Computed values

DFT-r2SCAN gives HfZr4O10 (R-3m) (at 10 GPa) a volume of 10.6 Å³ per atom. DFT-PBEsol predicts that SnGe8Si (Cm) (+1.5% biaxial strain in the (001) plane) has a volume of 24.0 Å³ per atom. DFT-r2SCAN gives AgAlW2O8 (P2/c) a volume of 11.5 Å³ per atom. DFT-PBEsol predicts that LuYIn2O6 (Imm2) has a volume of 13.2 Å³ per atom. GFN1-xTB (tight binding) gives Ga3P2As (P3m1) a volume of 23.0 Å³ per atom. SevenNet-0 (machine-learned potential) predicts that Sr2HfFeO6 (Fm-3m) (+0.8% (001) biaxial strain) has a volume of 13.0 Å³ per atom. DFT-PBEsol gives full-Heusler FeCo2In a volume of 12.7 Å³ per atom. In the lab, it shows a volume of 11.67 Å³/atom (diffraction). PET-OMat-S (machine-learned potential) gives In2ScGaO6 (R3) (uniaxial strain ∥ [11-20]: -0.8%) a volume of 12.0 Å³ per atom.